Computed values

manganese bismuth telluride (R-3m, No. 166) by PBEsol+DMFT at 600 K, paramagnetic => highest DMFT-calculated instantaneous local moment along the quantization axis 4.79 μ_B, maximum persistent local moment μ_loc (one Cartesian component, paramagnetic DMFT) 4.77 μ_B, Eg (DMFT, paramagnetic) 1.02 eV; vs experimental value: band gap 0.17 eV (single crystal, 30 K, infrared interband onset)
copper vanadium oxide Cu5V2O10 (P-1, No. 2) by r2SCAN+U => mean atomic volume 11.6 A^3/atom; vs experimental value: Cu5V2O10 (P21/c): volume 11.50 Å³/atom (diffraction)
ordered In0.5Al0.5N (Pmc2_1, No. 26), (130) slab by DFT-r2SCAN => specific surface energy 1.86 J m-2
NbRuB3 (Cmcm) by DFT-r2SCAN => total magnetic moment per atom 0.00 Bohr magnetons per atom